Relaxed structures from a DFT study of interstitial W in GeSe (Pnma)

They can include metastable forms and reference structures, such as a clean host or a free molecule. Learned potentials proposed many of the starting structures, and made any amorphous part.

A periodic cell (Ge24Se24W, charge -4, net moment 2 μB), relaxed in HSE06:
49
Lattice="0 -3.7969 -9.0978 0 -11.3908 0 -10.9665 0 -4.5489" pbc="T T T"
Ge -9.857 -14.221 -12.953
Ge -9.695 -10.417 -12.914
Se -9.471 -8.417 -11.399
Se -9.483 -4.743 -11.355
Se -9.525 -12.316 -11.216
Ge -6.908 -4.646 -11.112
Ge -5.992 -8.719 -10.906
Ge -7.128 -12.357 -10.747
Ge -1.564 -12.402 -9.642
Ge -1.464 -8.585 -9.648
Se -3.984 -12.603 -9.177
Se -6.997 -10.462 -9.234
Se -7.209 -2.863 -9.205
Se -7.169 -6.442 -9.132
Se -3.757 -4.838 -9.142
Se -3.91 -8.443 -8.99
Ge -9.46 -10.342 -8.508
Ge -9.522 -6.65 -8.459
Ge -9.671 -2.938 -8.43
Ge -4.17 -3.074 -7.426
Ge -4.837 -10.049 -7.152
Ge -3.95 -6.738 -7.134
Se -1.521 -10.584 -7.001
Se -9.294 -12.253 -6.884
Se -1.466 -6.602 -6.902
Se -8.97 -8.537 -6.789
Ge -6.494 -5.62 -6.818
Se -9.266 -4.761 -6.778
Se -1.672 -2.888 -6.772
Ge -6.459 -8.189 -6.341
Ge -6.821 -12.273 -5.996
Ge -0.699 -8.669 -5.541
Se -3.752 -8.699 -5.297
Ge -1.478 -12.261 -5.135
Ge -1.273 -4.768 -5.103
Se -3.75 -4.846 -4.581
Se -3.913 -12.348 -4.544
Se -7.173 -2.78 -4.471
Se -7.306 -10.505 -4.193
Ge -9.636 -2.789 -4.089
Se -7.126 -6.344 -3.946
W -5.757 -8.49 -3.821
Ge -4.066 -2.853 -2.983
Ge -4.364 -6.627 -2.796
Se -1.837 -10.351 -2.44
Ge -4.381 -10.183 -2.285
Se -1.618 -2.892 -2.26
Se -1.949 -6.69 -2.185
Ge -1.389 -0.816 -0.73

A periodic cell (Ge24Se24W, charge -3, net moment 3 μB), relaxed in HSE06:
49
Lattice="0 -3.7969 -9.0978 0 -11.3908 0 -10.9665 0 -4.5489" pbc="T T T"
Ge -9.859 -14.183 -12.936
Ge -9.725 -10.407 -12.888
Se -9.492 -8.419 -11.372
Se -9.492 -4.735 -11.357
Se -9.542 -12.303 -11.186
Ge -6.945 -4.664 -11.137
Ge -5.902 -8.659 -10.816
Ge -7.137 -12.317 -10.747
Ge -1.422 -8.596 -9.665
Ge -1.533 -12.412 -9.639
Se -3.961 -12.608 -9.19
Se -7.001 -10.451 -9.211
Se -7.151 -6.452 -9.165
Se -3.746 -4.825 -9.158
Se -7.171 -2.848 -9.227
Se -3.894 -8.485 -9
Ge -9.463 -10.351 -8.498
Ge -9.522 -6.67 -8.504
Ge -9.618 -2.926 -8.452
Ge -4.18 -3.048 -7.43
Ge -3.967 -6.687 -7.244
Ge -4.873 -10.053 -7.132
Se -1.554 -10.595 -6.958
Se -9.279 -12.258 -6.872
Se -1.494 -6.623 -6.917
Se -8.979 -8.531 -6.806
Ge -6.549 -5.595 -6.826
Se -9.232 -4.792 -6.814
Se -1.689 -2.897 -6.768
Ge -6.481 -8.162 -6.379
Ge -6.817 -12.257 -5.978
Ge -0.715 -8.681 -5.529
Se -3.783 -8.712 -5.279
Ge -1.488 -12.281 -5.113
Ge -1.289 -4.801 -5.114
Se -3.765 -4.876 -4.587
Se -3.939 -12.379 -4.506
Se -7.177 -2.765 -4.442
Se -7.304 -10.466 -4.192
Ge -9.643 -2.799 -4.072
Se -7.173 -6.316 -3.961
W -5.799 -8.435 -3.853
Ge -4.051 -2.902 -2.974
Ge -4.319 -6.606 -2.766
Se -1.824 -10.379 -2.42
Ge -4.348 -10.193 -2.305
Se -1.596 -2.923 -2.263
Se -1.916 -6.705 -2.201
Ge -1.356 -0.854 -0.713

A periodic cell (Ge24Se24W, charge -3, net moment 1 μB), relaxed in HSE06:
49
Lattice="0 -3.7969 -9.0978 0 -11.3908 0 -10.9665 0 -4.5489" pbc="T T T"
Ge -9.935 -14.21 -12.877
Ge -9.726 -10.439 -12.903
Se -9.455 -8.436 -11.406
Se -9.507 -4.752 -11.297
Se -9.552 -12.296 -11.164
Ge -6.975 -4.61 -11.052
Ge -6.016 -8.68 -10.9
Ge -7.152 -12.365 -10.734
Ge -1.443 -12.343 -9.669
Ge -1.452 -8.61 -9.678
Se -6.973 -10.46 -9.234
Se -3.754 -4.828 -9.206
Se -3.897 -12.583 -9.15
Se -7.14 -6.427 -9.137
Se -7.212 -2.834 -9.148
Se -3.916 -8.502 -9.031
Ge -9.422 -10.303 -8.522
Ge -9.505 -6.631 -8.465
Ge -9.676 -2.925 -8.403
Ge -4.176 -3.116 -7.432
Ge -4.827 -10.094 -7.153
Ge -3.971 -6.761 -7.234
Se -1.547 -10.624 -6.986
Se -9.327 -12.218 -6.891
Se -1.489 -6.635 -6.945
Se -8.937 -8.512 -6.796
Ge -6.485 -5.613 -6.788
Se -9.217 -4.77 -6.764
Se -1.694 -2.931 -6.765
Ge -6.425 -8.206 -6.332
Ge -6.889 -12.229 -5.972
Ge -0.704 -8.691 -5.56
Se -3.749 -8.695 -5.312
Ge -1.501 -12.322 -5.111
Ge -1.306 -4.836 -5.107
Se -3.792 -4.855 -4.639
Se -3.92 -12.386 -4.537
Se -7.189 -2.76 -4.467
Se -7.404 -10.464 -4.18
Ge -9.64 -2.792 -4.066
Se -7.148 -6.425 -3.967
W -5.744 -8.573 -3.786
Ge -4.064 -2.885 -2.998
Ge -4.406 -6.59 -2.861
Se -1.79 -10.362 -2.442
Ge -4.188 -9.829 -2.277
Se -1.608 -2.915 -2.275
Se -1.946 -6.687 -2.23
Ge -1.365 -0.871 -0.711

A periodic cell (Ge24Se24W, charge +1, net moment 3 μB), relaxed in HSE06:
49
Lattice="0 -3.7969 -9.0978 0 -11.3908 0 -10.9665 0 -4.5489" pbc="T T T"
Ge -9.807 -14.262 -13.068
Ge -9.869 -10.538 -13.068
Se -9.383 -8.542 -11.505
Se -9.437 -4.794 -11.461
Se -9.522 -12.356 -11.335
Ge -6.916 -4.629 -11.097
Ge -7.139 -12.281 -10.765
Ge -6.82 -8.465 -10.842
Ge -1.483 -12.425 -9.598
Ge -1.431 -8.521 -9.592
Ge -1.445 -4.667 -9.646
Se -7.137 -6.57 -9.261
Se -7.163 -10.422 -9.187
Se -7.163 -2.821 -9.246
Se -3.889 -12.382 -8.961
Se -3.838 -4.803 -8.998
Se -3.826 -8.567 -8.928
Ge -9.486 -6.752 -8.491
Ge -9.608 -2.852 -8.48
Ge -9.561 -10.416 -8.395
Ge -4.043 -10.491 -7.266
Ge -4.157 -2.942 -7.332
Ge -3.94 -6.729 -7.156
Se -1.402 -6.576 -6.884
Se -9.188 -4.796 -6.879
Se -9.206 -12.336 -6.795
Se -1.529 -10.532 -6.845
Se -8.994 -8.571 -6.767
Se -1.68 -2.843 -6.695
Ge -6.519 -7.907 -6.273
Ge -6.719 -4.788 -6.259
Ge -6.713 -12.28 -6.101
Ge -0.597 -8.508 -5.419
Ge -1.198 -4.747 -5.096
Ge -1.368 -12.316 -5.024
Se -3.498 -8.494 -4.908
Se -7.159 -2.861 -4.552
Se -3.875 -12.391 -4.511
Se -3.719 -4.78 -4.529
Se -7.247 -10.546 -4.288
Se -7.261 -6.522 -4.304
Ge -9.685 -2.808 -4.148
W -5.75 -8.569 -3.828
Ge -3.952 -6.794 -3.143
Ge -4.13 -2.897 -2.823
Ge -4.372 -10.649 -2.716
Se -1.904 -10.405 -2.272
Se -1.676 -2.844 -2.176
Se -1.749 -6.69 -2.149

A periodic cell (Ge24Se24W, charge +3, net moment 3 μB), relaxed in HSE06:
49
Lattice="0 -3.7969 -9.0978 0 -11.3908 0 -10.9665 0 -4.5489" pbc="T T T"
Ge -9.795 -10.501 -13.079
Ge -9.771 -14.215 -13.039
Se -9.352 -8.494 -11.544
Se -9.31 -4.718 -11.449
Se -9.519 -12.336 -11.309
Ge -6.855 -8.487 -10.821
Ge -6.848 -4.644 -10.82
Ge -7.198 -12.296 -10.551
Ge -1.387 -8.563 -9.575
Ge -1.431 -12.404 -9.544
Ge -1.409 -4.8 -9.537
Se -7.165 -6.586 -9.186
Se -7.256 -10.353 -9.083
Se -3.837 -8.63 -9.064
Se -3.866 -4.804 -9.081
Se -3.869 -12.415 -9.021
Se -7.231 -2.799 -9.022
Ge -9.611 -6.564 -8.538
Ge -9.711 -10.431 -8.442
Ge -9.703 -2.825 -8.332
Ge -4.087 -6.739 -7.368
Ge -4.18 -2.937 -7.387
Ge -4.074 -10.496 -7.349
Se -1.547 -10.543 -6.888
Se -9.351 -8.475 -6.872
Se -1.536 -6.6 -6.946
Se -9.195 -4.761 -6.764
Se -9.225 -12.261 -6.737
Se -1.712 -2.873 -6.741
Ge -6.879 -8.463 -6.372
Ge -6.697 -12.31 -6.197
Ge -6.672 -4.684 -6.168
Ge -0.645 -8.534 -5.518
Ge -1.223 -4.781 -5.154
Ge -1.286 -12.357 -5.093
Se -3.491 -8.583 -4.857
Se -7.233 -10.293 -4.595
Se -3.802 -12.395 -4.489
Se -7.208 -6.699 -4.494
Se -3.727 -4.796 -4.49
Se -7.1 -2.797 -4.519
Ge -9.626 -2.736 -4.141
W -5.68 -8.548 -3.497
Ge -3.921 -10.417 -3.076
Ge -3.874 -6.748 -3.049
Ge -4.087 -2.912 -2.745
Se -1.691 -10.481 -2.196
Se -1.647 -6.713 -2.166
Se -1.633 -2.882 -2.15

A periodic cell (Ge24Se24W, charge +2), relaxed in HSE06:
49
Lattice="0 -3.7969 -9.0978 0 -11.3908 0 -10.9665 0 -4.5489" pbc="T T T"
Ge -9.648 -10.334 -13.022
Ge -9.92 -14.126 -12.778
Ge -10.063 -6.579 -12.747
Se -9.438 -4.656 -11.178
Se -9.464 -12.05 -11.125
Se -9.582 -8.659 -11.067
Ge -6.877 -4.598 -10.831
Ge -6.884 -12.158 -10.709
Ge -6.932 -8.421 -10.724
Se -3.728 -12.609 -9.385
Se -3.738 -8.624 -9.259
Se -3.499 -4.867 -9.214
Se -7.081 -6.498 -9.089
Se -7.134 -2.706 -9.101
Se -6.965 -10.289 -8.963
Ge -9.536 -6.538 -8.542
Ge -9.587 -2.75 -8.531
Ge -9.255 -10.296 -8.188
Ge -4.072 -10.632 -7.694
Ge -4.167 -6.702 -7.627
Ge -4.136 -3.021 -7.625
Se -1.581 -10.848 -7.425
Se -9.297 -4.637 -6.858
Se -9.265 -12.272 -6.712
Se -9.197 -8.355 -6.714
Se -1.712 -6.69 -6.677
Se -1.662 -3.038 -6.738
Ge -6.785 -8.422 -5.98
Ge -6.881 -4.524 -6.042
Ge -6.914 -12.258 -5.776
Ge -1.654 -12.408 -5.443
W -0.167 -10.4 -5.21
Ge -1.648 -8.497 -5.089
Ge -1.399 -4.811 -4.897
Se -3.923 -12.475 -4.641
Se -3.879 -4.85 -4.451
Se -3.967 -8.646 -4.43
Se -7.162 -6.463 -4.403
Se -7.409 -10.25 -4.259
Se -7.492 -2.807 -4.252
Ge -3.944 -10.642 -2.843
Se -1.372 -10.581 -2.832
Ge -4.105 -2.923 -2.815
Ge -4.153 -6.697 -2.72
Se -1.589 -6.746 -2.382
Se -1.574 -2.945 -2.41
Ge -0.913 -1.005 -0.914
Ge -1.185 -8.696 -0.814
Ge -1.238 -4.808 -0.682

A periodic cell (Ge24Se24W), relaxed in HSE06:
49
Lattice="0 -3.7969 -9.0978 0 -11.3908 0 -10.9665 0 -4.5489" pbc="T T T"
Ge -9.758 -14.237 -13.119
Ge -9.871 -10.533 -13.138
Se -9.392 -8.532 -11.572
Se -9.437 -12.323 -11.416
Se -9.48 -4.769 -11.441
Ge -6.97 -4.68 -11.102
Ge -7.009 -12.279 -10.928
Ge -6.728 -8.407 -10.848
Ge -1.522 -12.34 -9.657
Ge -1.517 -8.633 -9.629
Ge -1.445 -4.768 -9.571
Se -7.096 -10.423 -9.289
Se -7.143 -2.791 -9.344
Se -7.173 -6.51 -9.185
Se -3.923 -12.417 -8.993
Se -3.892 -4.842 -8.954
Se -3.919 -8.554 -8.892
Ge -9.606 -2.831 -8.554
Ge -9.545 -10.417 -8.499
Ge -9.497 -6.749 -8.472
Ge -4.118 -10.529 -7.277
Ge -4.161 -2.939 -7.295
Ge -4.004 -6.705 -7.156
Se -9.24 -12.308 -6.871
Se -9.248 -4.741 -6.887
Se -1.597 -10.504 -6.822
Se -9.021 -8.625 -6.816
Se -1.443 -6.614 -6.816
Se -1.669 -2.863 -6.771
Ge -6.48 -7.956 -6.331
Ge -6.767 -4.694 -6.259
Ge -6.775 -12.208 -6.14
Ge -0.449 -8.507 -5.444
Ge -1.354 -12.35 -5.092
Ge -1.256 -4.754 -5.085
Se -3.839 -12.446 -4.563
Se -3.764 -4.803 -4.621
Se -7.233 -2.795 -4.596
Se -3.375 -8.761 -4.459
Se -7.257 -6.508 -4.422
Se -7.223 -10.528 -4.272
Ge -9.768 -2.778 -4.131
W -5.598 -8.533 -3.989
Ge -4.145 -2.977 -2.941
Ge -4.563 -6.386 -2.773
Ge -4.295 -10.756 -2.702
Se -1.8 -10.516 -2.18
Se -2.053 -6.665 -2.188
Se -1.735 -2.894 -2.157

A periodic cell (Ge24Se24W, charge -2), relaxed in HSE06 with forces of up to 0.11 eV/Å left:
49
Lattice="0 -3.7969 -9.0978 0 -11.3908 0 -10.9665 0 -4.5489" pbc="T T T"
Se -9.523 -8.443 -11.671
Se -9.379 -12.283 -11.581
Se -9.345 -4.535 -11.557
Ge -6.98 -12.083 -10.885
Ge -7.13 -8.35 -10.816
Ge -6.956 -4.724 -10.838
Ge -1.392 -12.478 -9.557
Ge -1.527 -4.944 -9.391
Se -3.944 -12.434 -9.245
Se -7.661 -10.3 -9.194
Se -3.992 -8.737 -9.193
Se -7.647 -6.524 -9.226
Se -4.068 -5.027 -9.179
Se -7.137 -2.652 -9.225
Ge -1.456 -8.653 -8.762
Ge -10.535 -6.378 -8.445
Ge -9.991 -10.432 -8.23
Ge -9.292 -2.586 -8.147
Ge -4.124 -10.616 -7.479
Ge -4.163 -3 -7.544
Ge -4.273 -6.903 -7.442
Se -1.719 -2.954 -7.294
Se -1.653 -10.752 -7.093
Se -1.772 -6.915 -6.924
Se -9.467 -8.447 -6.842
Se -8.892 -12.131 -6.638
Se -9.064 -4.449 -6.631
Ge -6.948 -8.386 -6.444
Ge -6.643 -4.519 -6.082
Ge -6.318 -12.161 -5.995
Ge -1.092 -4.248 -5.243
Ge -0.522 -8.421 -5.113
Se -7.164 -6.561 -4.632
Se -3.488 -4.778 -4.65
Se -3.616 -12.225 -4.465
W -1.319 -10.711 -4.534
Se -6.924 -10.173 -4.543
Se -3.361 -8.93 -4.529
Ge -0.66 -1.844 -4.435
Se -6.941 -2.703 -4.278
Ge -9.512 -2.619 -4.302
Ge -9.47 -10.317 -4.214
Ge -9.674 -6.619 -4.193
Ge -3.783 -6.822 -3.061
Ge -3.889 -2.894 -2.906
Ge -4.401 -10.487 -2.756
Se -1.503 -2.923 -2.202
Se -1.928 -10.631 -2.063
Se -1.533 -6.713 -2.143

A periodic cell (Ge24Se24W, charge -4), relaxed in HSE06:
49
Lattice="0 -3.7969 -9.0978 0 -11.3908 0 -10.9665 0 -4.5489" pbc="T T T"
Se -9.911 -4.576 -12.318
Se -9.761 -12.248 -12.079
Se -10.107 -8.504 -11.956
Ge -7.711 -4.696 -11.254
Ge -7.466 -12.161 -11.111
Ge -7.806 -8.537 -10.999
Ge -10.825 -12.065 -9.771
Se -8.212 -6.514 -9.513
Se -7.591 -2.764 -9.544
Se -4.4 -8.586 -9.368
Se -4.334 -12.382 -9.267
Se -8.051 -10.422 -9.347
Se -4.44 -4.863 -9.339
Ge -1.803 -4.907 -9.088
Ge -1.689 -8.671 -8.953
Ge -1.748 -12.421 -8.799
Ge -10.547 -6.206 -8.646
Ge -9.752 -2.572 -8.416
Ge -10.371 -10.154 -7.805
Ge -4.77 -10.455 -7.599
Ge -4.83 -6.703 -7.633
Ge -4.689 -3.002 -7.561
Se -2.377 -10.543 -6.952
Se -2.42 -6.831 -6.905
Se -8.449 -12.44 -6.764
Se -8.224 -8.344 -6.807
Se -8.181 -4.67 -6.766
Se -2.299 -2.942 -6.772
Ge -5.968 -8.516 -5.781
Ge -5.954 -4.711 -5.795
Ge -1.372 -4.967 -5.651
Ge -5.74 -12.323 -5.609
Ge -9.302 -10.391 -5.274
Ge -0.419 -8.382 -5.287
Ge -8.916 -6.595 -5.106
Ge -9.105 -2.79 -5
W -1.545 -10.467 -4.501
Se -3.477 -12.313 -4.211
Se -6.727 -10.424 -4.231
Se -3.493 -8.705 -4.093
Se -6.468 -6.577 -4.129
Se -3.277 -4.96 -4.07
Se -6.567 -2.837 -4.108
Ge -4.227 -10.533 -2.517
Ge -3.618 -2.964 -2.503
Ge -3.502 -6.86 -2.338
Se -1.739 -10.543 -1.837
Se -1.269 -2.935 -1.69
Se -1.133 -6.87 -1.57

A periodic cell (Ge24Se24W, charge +4), relaxed in DD-RSH-CAM:
49
Lattice="0 -3.7969 -9.0978 0 -11.3908 0 -10.9665 0 -4.5489" pbc="T T T"
Ge -10.195 -10.51 -12.878
Ge -10.399 -14.267 -12.742
Se -9.396 -8.472 -11.481
Se -9.413 -4.77 -11.379
Se -9.582 -12.303 -11.181
Ge -6.894 -4.58 -11.05
Ge -6.799 -8.446 -10.938
Ge -7.162 -12.245 -10.773
Ge -1.391 -12.404 -9.672
Se -7.043 -6.51 -9.34
Se -7.075 -10.366 -9.218
Se -7.068 -2.764 -9.22
Se -3.742 -8.649 -9.106
Se -3.791 -12.439 -9.039
Se -3.735 -4.846 -9.044
Ge -9.471 -6.643 -8.581
Ge -9.505 -10.411 -8.463
Ge -9.547 -2.805 -8.492
Ge -4.078 -10.524 -7.398
Ge -3.993 -6.769 -7.381
Ge -4.109 -2.959 -7.402
Se -9.114 -8.482 -6.854
Se -9.197 -4.766 -6.889
Se -9.12 -12.289 -6.806
Se -1.481 -6.605 -6.828
Se -1.561 -10.471 -6.735
Se -1.623 -2.883 -6.617
Ge -6.709 -7.783 -6.362
Ge -6.727 -4.751 -6.291
Ge -6.65 -12.391 -6.137
Ge -0.508 -8.426 -5.344
Ge -1.235 -4.847 -4.978
Ge -1.252 -12.297 -4.944
Se -3.789 -12.451 -4.551
Se -3.613 -8.649 -4.591
Se -3.779 -4.822 -4.506
Se -7.179 -2.875 -4.532
Se -7.252 -10.472 -4.379
Se -7.273 -6.559 -4.261
Ge -9.735 -2.74 -4.108
W -5.902 -8.622 -3.926
Ge -4.125 -6.646 -2.854
Ge -4.197 -10.7 -2.809
Ge -4.096 -2.931 -2.815
Se -1.732 -10.488 -2.265
Se -1.719 -6.746 -2.267
Se -1.584 -2.907 -2.248
Ge -1.308 -4.812 -0.605
Ge -1.304 -0.993 -0.587

A periodic cell (Ge24Se24W, charge +3, net moment 1 μB), relaxed in DD-RSH-CAM with forces of up to 0.11 eV/Å left:
49
Lattice="0 -3.7969 -9.0978 0 -11.3908 0 -10.9665 0 -4.5489" pbc="T T T"
Ge -10.192 -10.517 -12.872
Ge -10.283 -14.293 -12.765
Se -9.379 -8.497 -11.468
Se -9.401 -4.803 -11.357
Se -9.573 -12.318 -11.18
Ge -6.872 -4.535 -11.139
Ge -6.778 -8.451 -10.892
Ge -7.153 -12.239 -10.776
Ge -1.424 -12.417 -9.658
Ge -1.331 -4.811 -9.633
Se -7.04 -6.526 -9.325
Se -7.075 -2.767 -9.251
Se -7.092 -10.378 -9.194
Se -3.818 -12.454 -9.027
Se -3.753 -8.642 -9.047
Se -3.756 -4.882 -8.99
Ge -9.432 -6.674 -8.569
Ge -9.522 -10.402 -8.465
Ge -9.552 -2.815 -8.532
Ge -4.065 -10.547 -7.367
Ge -4.106 -2.979 -7.366
Ge -3.966 -6.798 -7.289
Se -9.2 -4.768 -6.913
Se -9.189 -12.299 -6.834
Se -9.098 -8.507 -6.822
Se -1.436 -6.597 -6.827
Se -1.542 -10.464 -6.738
Se -1.59 -2.872 -6.658
Ge -6.705 -7.822 -6.349
Ge -6.739 -4.739 -6.256
Ge -6.734 -12.238 -6.123
Ge -0.466 -8.399 -5.323
Ge -1.242 -12.303 -4.969
Ge -1.201 -4.813 -5.008
Se -3.779 -12.453 -4.567
Se -3.573 -8.695 -4.642
Se -3.751 -4.805 -4.56
Se -7.19 -2.82 -4.555
Se -7.303 -10.484 -4.295
Se -7.32 -6.495 -4.308
Ge -9.717 -2.763 -4.098
W -5.897 -8.542 -3.934
Ge -4.124 -6.678 -2.987
Ge -4.19 -10.649 -2.884
Ge -4.116 -2.932 -2.84
Se -1.773 -6.75 -2.262
Se -1.758 -10.521 -2.224
Se -1.619 -2.907 -2.225
Ge -1.338 -4.821 -0.597

A periodic cell (Ge24Se24W, charge +2, net moment 2 μB), relaxed in DD-RSH-CAM:
49
Lattice="0 -3.7969 -9.0978 0 -11.3908 0 -10.9665 0 -4.5489" pbc="T T T"
Ge -9.85 -14.259 -13.032
Ge -9.939 -10.524 -13.014
Se -9.378 -8.524 -11.48
Se -9.419 -4.782 -11.425
Se -9.573 -12.359 -11.29
Ge -6.916 -4.608 -11.09
Ge -6.795 -8.452 -10.817
Ge -7.191 -12.261 -10.722
Ge -1.449 -12.414 -9.555
Ge -1.393 -8.572 -9.608
Ge -1.39 -4.785 -9.585
Se -7.143 -6.533 -9.26
Se -7.166 -2.803 -9.209
Se -7.156 -10.401 -9.143
Se -3.871 -12.429 -8.976
Se -3.82 -8.616 -9.003
Se -3.818 -4.829 -9.012
Ge -9.516 -6.717 -8.504
Ge -9.625 -2.844 -8.483
Ge -9.566 -10.381 -8.389
Ge -4.07 -10.526 -7.306
Ge -3.975 -6.74 -7.291
Ge -4.174 -2.96 -7.324
Se -1.444 -6.592 -6.879
Se -9.234 -4.785 -6.868
Se -9.238 -12.316 -6.792
Se -1.533 -10.537 -6.85
Se -9.038 -8.518 -6.763
Se -1.68 -2.878 -6.704
Ge -6.583 -7.801 -6.261
Ge -6.75 -4.785 -6.305
Ge -6.756 -12.268 -6.117
Ge -0.551 -8.497 -5.414
Ge -1.277 -12.35 -5.058
Ge -1.217 -4.771 -5.074
Se -3.48 -8.593 -4.844
Se -7.166 -2.863 -4.561
Se -3.81 -12.417 -4.538
Se -3.743 -4.809 -4.516
Se -7.294 -10.504 -4.311
Se -7.288 -6.495 -4.232
Ge -9.683 -2.797 -4.119
W -5.833 -8.548 -3.802
Ge -4.051 -10.431 -3.098
Ge -3.983 -6.793 -3.082
Ge -4.143 -2.918 -2.788
Se -1.778 -10.476 -2.215
Se -1.736 -6.731 -2.169
Se -1.668 -2.888 -2.182

A periodic cell (Ge24Se24W, charge +1, net moment 1 μB), relaxed in DD-RSH-CAM:
49
Lattice="0 -3.7969 -9.0978 0 -11.3908 0 -10.9665 0 -4.5489" pbc="T T T"
Ge -9.897 -10.53 -13.062
Ge -9.845 -14.272 -13.036
Se -9.361 -8.554 -11.489
Se -9.407 -4.804 -11.42
Se -9.549 -12.35 -11.312
Ge -6.897 -4.595 -11.13
Ge -6.795 -8.471 -10.789
Ge -7.164 -12.278 -10.737
Ge -1.493 -12.376 -9.562
Ge -1.437 -8.558 -9.609
Ge -1.448 -4.75 -9.575
Se -7.144 -6.556 -9.247
Se -7.176 -2.822 -9.216
Se -7.176 -10.423 -9.136
Se -3.915 -12.421 -8.969
Se -3.85 -8.588 -8.95
Se -3.851 -4.822 -8.978
Ge -9.491 -6.763 -8.47
Ge -9.622 -2.876 -8.487
Ge -9.578 -10.391 -8.375
Ge -4.071 -10.526 -7.281
Ge -4.174 -2.95 -7.301
Ge -3.955 -6.759 -7.19
Se -1.518 -10.539 -6.886
Se -1.405 -6.572 -6.897
Se -9.221 -4.803 -6.862
Se -9.279 -12.339 -6.791
Se -8.997 -8.568 -6.73
Se -1.659 -2.862 -6.716
Ge -6.735 -4.824 -6.258
Ge -6.488 -7.882 -6.188
Ge -6.796 -12.237 -6.108
Ge -0.57 -8.502 -5.421
Ge -1.263 -12.33 -5.072
Ge -1.203 -4.752 -5.084
Se -3.46 -8.564 -4.963
Se -7.144 -2.849 -4.562
Se -3.8 -12.382 -4.54
Se -3.741 -4.777 -4.54
Se -7.286 -6.503 -4.264
Se -7.288 -10.546 -4.24
Ge -9.654 -2.816 -4.119
W -5.815 -8.541 -3.768
Ge -4.027 -6.819 -3.189
Ge -4.04 -10.342 -3.149
Ge -4.169 -2.892 -2.804
Se -1.799 -10.439 -2.239
Se -1.798 -6.705 -2.174
Se -1.703 -2.855 -2.172

A periodic cell (Ge24Se24W, net moment 2 μB), relaxed in DD-RSH-CAM with forces of up to 0.12 eV/Å left:
49
Lattice="0 -3.7969 -9.0978 0 -11.3908 0 -10.9665 0 -4.5489" pbc="T T T"
Ge -9.749 -6.593 -13.121
Ge -10.484 -10.377 -12.985
Ge -10.472 -14.213 -12.888
Se -9.383 -8.503 -11.514
Se -9.442 -4.7 -11.454
Ge -6.863 -8.447 -10.956
Ge -6.689 -12.278 -10.932
Ge -6.891 -4.705 -10.934
Se -9.543 -12.246 -10.688
Se -6.94 -10.345 -9.246
Se -7.136 -6.595 -9.199
Se -7.018 -2.816 -9.231
Se -3.489 -8.613 -9.071
Se -3.625 -4.806 -9.061
Se -3.744 -12.397 -9.011
Ge -9.395 -10.346 -8.68
Ge -9.502 -2.902 -8.695
Ge -9.558 -6.72 -8.337
Ge -3.937 -10.447 -7.388
Ge -3.972 -6.744 -7.42
Ge -4.034 -2.966 -7.374
Se -9.294 -12.305 -7.04
Se -9.267 -4.747 -6.799
Se -1.488 -10.561 -6.652
Se -1.546 -6.675 -6.708
Se -1.567 -2.845 -6.591
Se -9.052 -8.516 -6.509
Ge -6.88 -12.277 -6.297
Ge -6.441 -8.488 -6.184
Ge -6.81 -4.683 -6.215
Ge -1.18 -8.557 -5.017
Ge -1.297 -4.84 -4.917
Se -3.963 -12.403 -4.657
Ge -1.428 -12.413 -4.703
Se -3.739 -8.638 -4.626
Se -3.836 -4.79 -4.621
Se -7.255 -2.752 -4.599
Se -6.996 -10.341 -4.501
Se -6.877 -6.642 -4.484
W -8.621 -8.429 -3.776
Ge -4.31 -10.501 -2.962
Ge -4.229 -6.745 -2.998
Ge -4.201 -2.903 -2.926
Se -1.679 -2.822 -2.522
Se -1.659 -6.683 -2.363
Se -1.744 -10.442 -2.315
Ge -1.37 -8.539 -0.679
Ge -1.046 -4.77 -0.738
Ge -1.194 -0.954 -0.726

A periodic cell (Ge24Se24W, charge -1, net moment 3 μB), relaxed in DD-RSH-CAM:
49
Lattice="0 -3.7969 -9.0978 0 -11.3908 0 -10.9665 0 -4.5489" pbc="T T T"
Ge -9.729 -6.604 -13.113
Ge -10.503 -10.407 -12.987
Ge -10.476 -14.171 -12.914
Se -9.388 -8.508 -11.499
Se -9.443 -4.685 -11.463
Ge -6.646 -12.299 -11.009
Ge -6.877 -8.462 -10.945
Ge -6.909 -4.725 -10.933
Se -9.659 -12.237 -10.597
Se -6.916 -10.388 -9.271
Se -6.996 -2.796 -9.276
Se -7.142 -6.611 -9.181
Se -3.488 -8.599 -9.098
Se -3.57 -4.798 -9.052
Se -3.714 -12.397 -9.021
Ge -9.477 -2.842 -8.776
Ge -9.365 -10.392 -8.722
Ge -9.557 -6.758 -8.281
Ge -3.952 -10.426 -7.428
Ge -3.963 -6.738 -7.432
Ge -4.005 -2.959 -7.366
Se -9.278 -12.31 -7.03
Se -9.275 -4.777 -6.764
Se -1.523 -10.541 -6.663
Se -1.549 -6.666 -6.685
Se -1.554 -2.844 -6.59
Se -9.027 -8.538 -6.466
Ge -6.878 -12.281 -6.261
Ge -6.835 -4.697 -6.204
Ge -6.437 -8.494 -6.145
Ge -1.198 -8.548 -5.002
Ge -1.323 -4.828 -4.871
Se -3.993 -12.393 -4.678
Ge -1.431 -12.402 -4.737
Se -3.868 -4.784 -4.663
Se -3.77 -8.636 -4.61
Se -7.236 -2.769 -4.572
Se -6.995 -10.35 -4.459
Se -6.877 -6.631 -4.445
W -8.634 -8.433 -3.713
Ge -4.357 -10.496 -2.955
Ge -4.291 -6.73 -2.999
Ge -4.18 -2.893 -2.955
Se -1.668 -2.818 -2.57
Se -1.668 -6.681 -2.365
Se -1.741 -10.432 -2.325
Ge -1.007 -4.771 -0.751
Ge -1.122 -0.932 -0.756
Ge -1.347 -8.546 -0.709
